Formula  Space group  System  Functional  Result  observed
calcium thorium fluoride CaThF₆  P6̄  -  the Bethe-Salpeter equation (on r²SCAN's bands)  Bethe-Salpeter binding energy Eb of the first singlet exciton 2.756 eV; energy of the first bright exciton relative to the lowest singlet exciton 96 meV; total oscillator strength of the lowest bright exciton 0.50 per nm³; polarization-maximized oscillator strength of the lowest bright excitonic transition 1.5 per nm³; singlet–triplet exchange splitting of the lowest exciton 123.7 meV  -
gold chloride AuCl  Ibam  gap: HSE06  the Bethe-Salpeter equation (on r²SCAN's bands)  Bethe-Salpeter binding energy Eb of the first singlet exciton 0.370 eV; singlet–triplet exchange splitting of the lowest exciton 327.1 meV  -
Rb₂SiF₆  Fm3̄m  -  the Bethe-Salpeter equation (on r²SCAN's bands)  Bethe-Salpeter binding energy Eb of the first singlet exciton 1.798 eV; energy of the first bright exciton relative to the lowest singlet exciton 617 meV; total oscillator strength of the lowest bright exciton 9.87 per nm³; polarization-maximized oscillator strength of the lowest bright excitonic transition 9.9 per nm³; singlet–triplet exchange splitting of the lowest exciton 229.2 meV  -
Cu₈B₂₄S₁₃  P1  -  the Bethe-Salpeter equation (on r²SCAN's bands)  Bethe-Salpeter binding energy Eb of the first singlet exciton 0.205 eV; offset above S1 of the lowest singlet exciton that is not optically dark 68 meV; singlet–triplet exchange splitting of the lowest exciton 14.6 meV  -
PbSn₂BrF₅  Cm  gap: HSE06  the Bethe-Salpeter equation (on r²SCAN's bands)  Bethe-Salpeter binding energy Eb of the first singlet exciton 0.465 eV; energy of the first bright exciton relative to the lowest singlet exciton 0.000 meV  -
LuSBr  Pmmn  -  the Bethe-Salpeter equation (on r²SCAN's bands)  Bethe-Salpeter binding energy Eb of the first singlet exciton 0.440 eV; energy of the first bright exciton relative to the lowest singlet exciton 313 meV; singlet–triplet exchange splitting of the lowest exciton 94.2 meV  -
K₃BP₂  P4₂/mnm  gap: HSE06  the Bethe-Salpeter equation (on r²SCAN's bands)  Bethe-Salpeter binding energy Eb of the first singlet exciton 0.742 eV; energy of the first bright exciton relative to the lowest singlet exciton 542 meV; total oscillator strength of the lowest bright exciton 2.37 per nm³; polarization-maximized oscillator strength of the lowest bright excitonic transition 3.6 per nm³; singlet–triplet exchange splitting of the lowest exciton 421.2 meV  -
CaBe(CO3)2  C2221  -  the Bethe-Salpeter equation (on r²SCAN's bands)  Bethe-Salpeter binding energy Eb of the first singlet exciton 3.073 eV; energy of the first bright exciton relative to the lowest singlet exciton 1596 meV; singlet–triplet exchange splitting of the lowest exciton 284.5 meV  -
lead hafnium titanium oxide Pb₂HfTiO₆  R3m  -  the Bethe-Salpeter equation (on r²SCAN's bands)  Bethe-Salpeter binding energy Eb of the first singlet exciton 0.255 eV  -
MgGe(BO3)2  R-3  gap: HSE06  the Bethe-Salpeter equation (on r²SCAN's bands)  Bethe-Salpeter binding energy Eb of the first singlet exciton 0.972 eV; energy of the first bright exciton relative to the lowest singlet exciton 0.000 meV; total oscillator strength of the lowest bright exciton 1.42 per nm³; polarization-maximized oscillator strength of the lowest bright excitonic transition 2.1 per nm³; singlet–triplet exchange splitting of the lowest exciton 285.6 meV  -
K₃SbS₄  Cmc2₁  gap: HSE06  the Bethe-Salpeter equation (on r²SCAN's bands)  Bethe-Salpeter binding energy Eb of the first singlet exciton 1.177 eV; energy of the first bright exciton relative to the lowest singlet exciton 519 meV; offset above S1 of the lowest singlet exciton that is not optically dark 513 meV; total oscillator strength of the lowest bright exciton 0.32 per nm³; polarization-maximized oscillator strength of the lowest bright excitonic transition 1.0 per nm³; singlet–triplet exchange splitting of the lowest exciton 322.0 meV  -
InReO4F2  P1  -  the Bethe-Salpeter equation (on r²SCAN's bands)  Bethe-Salpeter binding energy Eb of the first singlet exciton 1.998 eV; singlet–triplet exchange splitting of the lowest exciton 269.1 meV  -
α-Al2O3  R-3c  -  the Bethe-Salpeter equation (on r²SCAN's bands)  Bethe-Salpeter binding energy Eb of the first singlet exciton 0.512 eV; energy of the first bright exciton relative to the lowest singlet exciton 0.000 meV; offset above S1 of the lowest singlet exciton that is not optically dark 0.000 meV; total oscillator strength of the lowest bright exciton 2.20 per nm³; polarization-maximized oscillator strength of the lowest bright excitonic transition 6.6 per nm³  exciton binding 0.13 eV (from a model of the critical points, by vacuum ultraviolet spectroscopy)
Na2H2S3O10F2  P21212  -  the Bethe-Salpeter equation (on r²SCAN's bands)  Bethe-Salpeter binding energy Eb of the first singlet exciton 2.253 eV; offset above S1 of the lowest singlet exciton that is not optically dark 1190 meV; singlet–triplet exchange splitting of the lowest exciton 247.4 meV  -
cesium lanthanum iodide CsLa₂I₅  I4/mcm  gap: HSE06  the Bethe-Salpeter equation (on r²SCAN's bands)  Bethe-Salpeter binding energy Eb of the first singlet exciton 0.339 eV; energy of the first bright exciton relative to the lowest singlet exciton 129 meV; total oscillator strength of the lowest bright exciton 0.88 per nm³; polarization-maximized oscillator strength of the lowest bright excitonic transition 1.3 per nm³; singlet–triplet exchange splitting of the lowest exciton 102.9 meV  -
BeF2  Fd-3m  -  the Bethe-Salpeter equation (on r²SCAN's bands)  Bethe-Salpeter binding energy Eb of the first singlet exciton 2.504 eV; energy of the first bright exciton relative to the lowest singlet exciton 904 meV  -
Li3VO4  P-43m  gap: G0W0  the Bethe-Salpeter equation (on r²SCAN's bands)  Bethe-Salpeter binding energy Eb of the first singlet exciton 4.038 eV; energy of the first bright exciton relative to the lowest singlet exciton 340 meV; total oscillator strength of the lowest bright exciton 0.60 per nm³; polarization-maximized oscillator strength of the lowest bright excitonic transition 0.6 per nm³; singlet–triplet exchange splitting of the lowest exciton 400.9 meV  -
scheelite-type HfGeO₄  -  -  the Bethe-Salpeter equation (on r²SCAN's bands)  Bethe-Salpeter binding energy Eb of the first singlet exciton 0.620 eV; energy of the first bright exciton relative to the lowest singlet exciton 0.000 meV; total oscillator strength of the lowest bright exciton 1.49 per nm³; polarization-maximized oscillator strength of the lowest bright excitonic transition 2.2 per nm³; singlet–triplet exchange splitting of the lowest exciton 88.7 meV  -